First-principles data

compound, symmetry, system, functional, remark, result, measured
SiMoN2, P3m1, "Sn substituting for Si, 25% Sn", DFT-PBEsol, -, D(E) averaged from about 0.4 eV below to about 0.4 eV above E_F 0.160 states/eV per atom, -
ordered Zr0.5Ti0.5Se0.5S2.5, Pm, "nanosheet, 1-layer", DFT (LDA), doubtful, ionisation energy 5.94 eV, -
columbite TiO2(100) surface, -, slab thickness = 9.1 Å, DFT-PBEsol, -, ionisation energy 7.79 eV, TiO2 (phase not stated): ionisation energy = 7.3 eV
zinc telluride ZnTe, -, -, LAK, -, calculated E_g 1.87 eV, band gap = 2.26 eV